Computed values

| Compound | Symmetry | Case | Method | Remark | Result | experiment |
|---|---|---|---|---|---|---|
| tetragonal SrAl$_2$HfO$_6$ | P4/mmm | - | DFT (PBEsol) | - | calculated smallest valence-to-conduction band gap at the same k-point 2.731 eV | - |
| tetragonal GaN$_5$O$_{14}$ | I$\bar{4}$ | +4.5% (001) biaxial strain | rev-vdW-DF2 | - | calculated smallest valence-to-conduction band gap at the same k-point 1.305 eV | - |
| orthorhombic TiGeSi$_2$O$_8$ | Immm | -2% (100) biaxial strain | r2SCAN meta-GGA | - | electron effective mass 1.15 m_0 | - |
| cubic CoFe | Fd$\bar{3}$m | - | WC | doubtful: it includes the strain energy of another functional's geometry | ΔE relative to the R$\bar{3}$m configuration 6.060 meV/atom | - |
| orthorhombic Ni$_2$InSb | Immm | - | DFT (PBEsol) | doubtful | enthalpy of formation 0.1 eV per atom | - |
| NbV3Si4 | Pmmm | - | PET-OMat-S (machine-learned potential) | - | softest optical mode frequency at q = 0 (negative if unstable) -128.1 1/cm | - |
| orthorhombic Cs$_2$Tl$_2$Br$_3$Cl$_3$ | Fmm2 | -0.8% strain applied along the [010] axis | DFT (PBEsol) | doubtful: the gap is so narrow that the bands may be inverted | electron effective mass 0.22 m_0 | - |
| monoclinic RuCo$_2$NiSi$_8$ | C2/m | -2% (100) biaxial strain | r2SCAN meta-GGA | - | electronic density of states near the Fermi level (within about 0.4 eV) 0.322 states/eV per atom; E$_{strain}$ 10.38 meV/atom; mean in-plane stress (negative in compression) -6.290 GPa | - |
| rhombohedral double perovskite Ba$_2$BiTaO$_6$ | - | +1% (0001) biaxial strain | DFT (PBE) | - | volume per atom 16 Å^3/atom | - |
| orthorhombic Ag$_2$S (silver sulfide) | Cmce | - | r2SCAN meta-GGA | - | volume per atom 19 Å^3/atom | Ag2S (P21/c): volume 17.97 Å³/atom (diffraction) |
| orthorhombic ZrTi$_3$Si$_4$ | Pmm2 | 10 GPa | MACE-MPA-0 (machine-learned potential) | doubtful: it relaxed to a cell whose proportions differ from the given one's by over 8% | volume per atom 14 Å^3/atom | - |
| cubic LiCa$_2$ReO$_6$ | Fm$\bar{3}$m | - | HSE06@PBE | - | calculated smallest valence-to-conduction band gap at the same k-point 3.371 eV | - |
| AlYO3 | P3m1 | - | revPBE | doubtful: it relaxed to a cell whose proportions differ from the given one's by over 8% | softest optical mode frequency at q = 0 (negative if unstable) 117.5 1/cm | - |
| tetragonal Ba$_2$ZrSnO$_6$ | P4/mmm | 12 GPa | DFT (PBE) | - | volume per atom 14 Å^3/atom | - |
| PbFCl-type SrFCl | - | - | WC | - | electron effective mass 0.55 m_0 | - |
| cubic SrI$_2$ (strontium iodide) | Fm$\bar{3}$m | - | r2SCAN meta-GGA | - | volume per atom 43 Å^3/atom | SrI2 (Pbca): volume 41.18 Å³/atom (diffraction) |